Computed values

crystal, space group, experimental value, method, result
tetragonal gold indium telluride (AuIn5Te8), "P-42m, no. 111", -, r²SCAN+rVV10, occupation n_5d per Au atom 9.8; occupied Au 5d band centre relative to the VBM -3.40 eV; occupation n_5s per In atom 1.1; occupied In 5s band centre relative to the VBM -6.26 eV; occupation n_5p per In atom 1.7; occupation n_5s per Te atom 1.7
orthorhombic Ca-Mg-Ru compound Ca2MgRu2, "Immm, no. 71", -, DFT-r2SCAN, spectral reflectance R(λ) at 450 nm 54 %; spectral reflectance R(λ) at 550 nm 57 %; spectral reflectance R(λ) at 633 nm 53 %; spectral reflectance R(λ) at 650 nm 53 %
Hf3NiC, Cmcm, -, DFT-r2SCAN, "abs. cross section per particle volume (small sphere in water, 400–700 nm) 20 μm²/μm³; abs. cross section per particle volume (small sphere in water, 700–1350 nm) 4.5 μm²/μm³"
monoclinic iridium palladium germanide (IrPd3Ge4), "Pm, no. 6", -, DFT-r2SCAN, bulk modulus 151 GPa
triclinic C20H6F12O12S4, "P-1, no. 2", -, r²SCAN+rVV10, hole mass along the a-axis 3.7 m_0
hexagonal indium oxide (In2O3), "P6_3/mmc, no. 194", In2O3 (R-3c): volume = 12.61 Å³/atom (diffraction), DFT-r2SCAN, average volume per atom 13.4 Å³ per atom
monoclinic chromium manganese gallium carbide (Cr4Mn2Ga3C3), "C2/c, no. 15", -, DFT-r2SCAN, electronic density of states at the Fermi level N(E_F) 0.31 per eV per atom
monoclinic cesium silver fluoride (CsAg2F7), "C2/c, no. 15", -, r²SCAN shifted to the HSE06 gap, "refractive index at 589 nm for light polarized nearly perpendicular to the ab plane 1.61; n (E ∥ b, λ = 589 nm) 1.87; n(589 nm) at 5° from the a axis 1.89"
Cs3ReO5, Cmcm, -, DFT-r2SCAN, electron band mass 2.30 m_0
tetragonal Rb5CoO2Se, "P4/mmm, no. 123", -, r²SCAN+rVV10, O quadrupolar coupling constant C_Q (absolute value) 0.515 MHz; O NQR frequency ν_NQR (highest line) 0.155 MHz; V_zz(Se) -1.28 ×10²¹ V/m²; (V_xx − V_yy)/V_zz at the Se site 0.00
monoclinic strontium palladium fluoride (SrPd2F8), "C2/m, no. 12", -, DFT-r2SCAN, V_zz(Sr) 7.29 ×10²¹ V/m²; (V_xx − V_yy)/V_zz at the Sr site 0.37; Sr quadrupolar coupling constant C_Q (absolute value) 53.7 MHz; Sr NQR frequency ν_NQR (highest line) 8.86 MHz
orthorhombic Ti-Ir compound TiIr5, "Cmmm, no. 65", -, DFT-r2SCAN, average volume per atom 14.3 Å³ per atom